Computed values

Formula; Space group; System; Theory; Remark; Result; expt.
Fe2As; P4/nmm; -; DFT (r2SCAN); -; net moment 0.0 μB/atom; -
Bi2PbMg5; #160; -; DFT (r2SCAN); -; net moment 0.0 μB/atom; -
Sr3SbI3; #221; -; r2SCAN+rVV10; -; energy of formation -1.8 eV/atom; -
FeCa2H6; #225; -; DFT (r2SCAN); -; "density 2.77 g/cm³; energy above competing phases -157 meV/atom; cohesive energy 3.14 eV/atom"; -
LiBF4; I41/amd; gap: G0W0; the Bethe-Salpeter equation (on r2SCAN's bands, from G0W0's gap); -; computed photon energy of the first bright exciton (counted from G0W0's gap) 13.20 eV; -
MgGd2Ge2H; #127; -; DFT (r2SCAN); -; "density 7.17 g/cm³; cohesive energy 4.08 eV/atom; states at Fermi level 0.15 per eV per atom"; -
YOs2Ir3; P6/mmm; -; DFT (r2SCAN); -; volume 17 Å³/atom; -
Al2Rb2H3; #12; -; DFT (r2SCAN); -; "density 2.40 g/cm³; energy above competing phases 34 meV/atom; cohesive energy 2.42 eV/atom"; -
Ir2Ni2Y2P3; #119; -; DFT (r2SCAN); -; energy of formation -1.1 eV/atom; -
ScBe3O3F3; #146; -; hybrid DFT (HSE06); -; energy of formation -3.2 eV/atom; -
K4Tl2SCl4; P4/mnc; -; r2SCAN+rVV10; -; volume 29 Å³/atom; -
ZnCuKTe2; #119; -; DFT (PBE); -; computed least direct gap 0.88 eV; -
fluorite-type Ga2Au; -; -; DFT (PBE); -; "density 9.33 g/cm³; cohesive energy 3.01 eV/atom; states at Fermi level 0.33 per eV per atom"; -
KNaMgTe2; Ima2; -; DFT (PBE); -; computed band gap 1.9 eV; -
SrAgSeF; P4/nmm; -; DFT (r2SCAN); -; energy of formation -2.3 eV/atom; -
Ni3SrO4; #223; -; DFT (PBE); -; energy of formation -1.2 eV/atom; -
Mn2MgTe3; #193; -; r2SCAN+rVV10; -; "largest altermagnetic splitting 0.87 eV; mean altermagnetic splitting 0.152 eV; lead of the best altermagnetic order over the best other 8.6 meV per magnetic atom"; -
Cr2MnS4; #186; -; a learned potential, on a structure that the potential relaxed and DFT didn't; -; "volume by a learned potential, on a structure that it relaxed and DFT didn't 17.99 Å³ per atom; formation energy by a learned potential, on a structure that it relaxed and DFT didn't -0.943 eV per atom; energy above rivals by a learned potential, on a structure that it relaxed and DFT didn't 50 meV per atom"; Cr2MnS4 (Fd-3m): volume = 18.45 Å³/atom (diffraction)
CaSnN2; R-3m; -; DD-r2SCANH with spin-orbit coupling; -; computed band gap 3.2 eV; band gap = 2.3 eV (UV-vis diffuse reflectance)
double perovskite CrSr2SbO6; #87; -; r2SCAN+U; -; density 6.04 g/cm³; -
EuTiTaO6; Cm; -; DFT (r2SCAN); the magnetic order is undecided; net moment 0.7 μB/atom; -
BiLaBa2O6; #148; -; r2SCANh; -; volume 17 Å³/atom; -
CoMnTc2O6; R3; -; r2SCAN+U; -; volume 11 Å³/atom; -
AlZn2LiTe4; #121; pair: Li Zn; PET-MAD, in a cluster expansion on structures that the potential relaxed and DFT didn't; -; "disordering temperature by a learned potential's cluster expansion 550 K; temperature of full disorder by a learned potential's cluster expansion 2185 K; share of antisites at 1000 K by a learned potential's cluster expansion 48.1 %; ordering energy by a learned potential's cluster expansion 16 meV per atom"; -
Lu2BaO4; #63; -; DFT (r2SCAN); -; electronic permittivity by r2SCAN 4.10; -
TaRbS3; #33; -; DFT (r2SCAN); -; "density 4.10 g/cm³; energy above competing phases -27 meV/atom; cohesive energy 4.85 eV/atom"; -
MnCsO2; #62; -; hybrid DFT (HSE06); -; volume 19 Å³/atom; -
TaVC2; R-3m; -; r2SCAN+rVV10; -; "density 10.57 g/cm³; energy above competing phases 60 meV/atom; cohesive energy 7.79 eV/atom; states at Fermi level 0.38 per eV per atom"; -
Pr2O2(CO3); Ama2; -; DFT (PBE); -; volume 14 Å³/atom; -
Fe3AgSe5; #7; -; DFT (r2SCAN); -; "density 4.84 g/cm³; cohesive energy 3.61 eV/atom; states at Fermi level 0.00 per eV per atom"; -
Ta2TiCo2Te4; #164; -; r2SCAN+rVV10; -; energy of formation -0.5 eV/atom; -
PtCs2Cl6; #225; -; DFT (PBE); -; volume 33 Å³/atom; volume = 29.35 Å³/atom (diffraction)